First-principles data

rock-salt PbTe | optB86b-vdW (remark: without LO-TO splitting) | maximum zone-center phonon frequency (no LO-TO splitting) 41 cm⁻¹; vs lab value: highest zone-centre phonon 18 cm⁻¹ (rock salt, 5 K, optical spectroscopy)
perovskite GdScO3 | rev-vdW-DF2 | m_spin(Gd) 6.79 μ_B
Li2SiO3 (Cmc21, orthorhombic) | HSE06 hybrid DFT | calculated Eg 7.17 eV
B2 PdAl (Pm-3m) | revPBE | lattice parameter a 3.092 Å; vs lab value: a = 3.046 Å (CsCl type (B2), high-temperature form, X-ray diffraction)
Ba4Ru3O10 (Cmce, orthorhombic) | r2SCAN+D4 | average volume per atom 14.7 Å3/atom
sphalerite-type CuF | RPBE | lattice parameter a 4.991 Å
PdPb2 (I4/mcm) | optB88-vdW | ΔHf -0.19 eV/atom
pyrochlore Y2Ti2O7, r2SCAN-optimized structure | DD-RSH-CAM with spin-orbit coupling | calculated direct gap Eg^dir 5.69 eV
double perovskite Sr2AlNbO6 | GGA-PBE | high-frequency relative permittivity 4.59
orthorhombic LaInO3 (Pnma, orthorhombic) | r2SCAN0 | ΔHf -2.85 eV/atom
BaTi4O9 (Pmmn, orthorhombic) | GGA-PBEsol | average volume per atom 12.3 Å3/atom
ScAg2 (I4/mmm, tetragonal) | r2SCAN meta-GGA | lattice parameter a 3.532 Å | c 8.924 Å; vs lab value: a = 3.519, c = 8.992 Å (MoSi2 type)
NaAsS2 (P21/c, monoclinic) | revPBE+D3 | lattice parameter a 5.686 Å | lattice constant b 10.899 Å | c 5.490 Å | interaxial angle β 94.45 deg
PbCl2-type ThS2 (Pnma) | AM05 | calculated direct gap Eg^dir 0.79 eV
Mn3Si (Fm-3m) | vdW-DF-cx | lattice parameter a 5.565 Å; vs lab value: a = 5.722 Å (DO3)
Ho-211 (BaHo2CuO5) | HSE06+D3 (remark: 4f moments left out) | m_spin(Cu) 0.71 μ_B
cubic GaMo4S8 | vdW-DF-cx | magnetization M 0.08 μB/atom
rutile GeO2 | PBE0 | ΔHf -1.70 eV/atom; vs lab value: formation enthalpy -580.2 kJ/mol (crII, 298.15 K)
zinc-blende HgTe | DFT-LDA | TO phonon frequency at Γ 116 cm⁻¹; vs lab value: zone-centre TO phonon 14.63 meV (zinc blende, 290 K, neutron scattering)
full-Heusler Ru2VSi | revPBE | m_spin(V) 0.85 μ_B
cristobalite-type BPO4 (I-4) | r2SCAN0 | average volume per atom 10.4 Å3/atom; vs lab value: volume 10.38 Å³/atom (diffraction)
palmierite-type Ba3V2O8 | HSE06+D3 | highest zone-center phonon frequency with LO-TO splitting 973 cm⁻¹
CoPS3 (C2/m, monoclinic) | r2SCAN0 | calculated direct gap Eg^dir 4.19 eV
zircon-type LuVO4 | GGA-PBE (remark: the highest polar mode's) | TO phonon frequency at Γ 795 cm⁻¹
beta-K2SO4 | r2SCAN meta-GGA | G (polycrystalline average) 18.6 GPa | E (polycrystalline average) 47.3 GPa | isotropic Poisson's ratio 0.271 | C11 63.1 GPa | C12 23.5 GPa | C13 22.0 GPa; vs lab value: shear modulus 17.4 GPa, Young's modulus 44.1 GPa, Poisson's ratio 0.27
NaBa4Sb3O12 (Im-3m, cubic) | r2SCAN+D3 | high-frequency relative permittivity 3.98
EuZn2P2 (P-3m1, trigonal) | r2SCAN+D4 | m_spin(Eu) 6.78 μ_B
beta-Ti3Au (Pm-3n) | BEEF-vdW | lattice parameter a 5.119 Å; vs lab value: a = 5.094 Å (A15)
Ti2GaN (P63/mmc) | GGA-PBE | C33 278 GPa | C44 120 GPa | C66 111 GPa
lacunar spinel GaV4Se8 (F-43m, cubic) | PBE+U | magnetization M 0.54 μB/atom; vs lab value: GaV4Se8 (rhombohedral lacunar spinel, R3m): saturation moment per atom 0.06462 μB (single crystal, in a saturating field, SQUID magnetometry)
AlB2-type UB2 | MS2 | ΔHf -0.53 eV/atom; vs lab value: formation enthalpy -164 kJ/mol (hexagonal)
wakefieldite (CeVO4) | PBE+D3 | m_spin(Ce) 0.71 μ_B